Computed values

WC predicts that RuMg (P4/mmm, No. 123) (remark: doubtful: the cell is unstable against strain in DFT) has a c11 of 154.3 GPa, a c12 of 168.1 GPa, a c13 of 93.44 GPa, a c33 of 204.9 GPa and a c44 of 68.52 GPa.
PET-OMat-S (machine-learned potential) predicts that Be3MnAu3Li (R3, No. 146) has a c11 of 61.58 GPa, a c12 of 178.3 GPa, a c13 of 62.79 GPa, a c33 of 208.2 GPa, a c44 of 33.86 GPa and a highest Gamma-point phonon wavenumber of the calculated cell of 479.4 cm-1.
vdW-DF gives fcc Ta (remark: doubtful: the cell is unstable against strain in DFT) a c11 of 110.8 GPa, a c12 of 237.2 GPa and a c44 of 54.76 GPa.
PET-OMat-S (machine-learned potential) predicts that Hf4Mo2BN (P-3m1) has a c11 of 92.99 GPa, a c12 of 295.2 GPa, a c13 of 124.0 GPa, a c33 of 245.6 GPa and a c44 of 23.24 GPa.
DFT-PBE predicts that fluorite-type TiH2 (remark: doubtful: the cell is unstable against strain in DFT) has a c11 of 119.6 GPa, a c12 of 151.1 GPa and a c44 of -15.93 GPa.
MACE-MPA-0 (machine-learned potential) predicts that Ba2HfSi2O8 (P4bm, No. 100) has a c11 of 188.5 GPa, a c12 of 72.82 GPa, a c13 of 49.77 GPa, a c33 of 83.75 GPa and a c44 of -11.65 GPa.
DFT (r2SCAN) gives Ag2Se (Pn-3m, No. 224) a c11 of 41.24 GPa, a c12 of 42.02 GPa and a c44 of -1.57 GPa.
Experimentally, Ni (Fm-3m) has a C11 of 250.8 GPa (fcc, single crystal, 300 K), a C12 of 154.9 GPa (single crystal, 300 K) and a C44 of 124 GPa (single crystal, resonant frequency in saturating field). DFT-PBE gives Ni (Fm-3m, No. 225) a c11 of 278.1 GPa, a c12 of 157.7 GPa and a c44 of 131.0 GPa.
PET-OMat-S+D3(BJ) (machine-learned potential) predicts that NaScTe2 (I4/mcm, No. 140) (remark: doubtful: the cell is unstable against strain in DFT) has a c11 of 16.93 GPa, a c12 of 31.97 GPa, a c13 of 10.86 GPa, a c33 of 82.49 GPa and a c44 of -10.71 GPa.
PET-OMat-S (machine-learned potential) predicts that Sn2AuIn (Fm-3m, No. 225) has a c11 of 42.71 GPa, a c12 of 57.93 GPa and a c44 of -49.80 GPa.
PBE+D3(BJ) gives ScInSe2Te (R3m) (remark: doubtful: the cell is unstable against strain in DFT) a c11 of 71.35 GPa, a c12 of 46.42 GPa, a c13 of 20.43 GPa, a c33 of 51.64 GPa and a c44 of 2.32 GPa.
rev-vdW-DF2 gives MgTiO3 (P4mm, No. 99) (remark: doubtful: the cell is unstable against strain in DFT) a c11 of 171.1 GPa, a c12 of 37.30 GPa, a c13 of 46.14 GPa, a c33 of 70.66 GPa and a c44 of -165.0 GPa.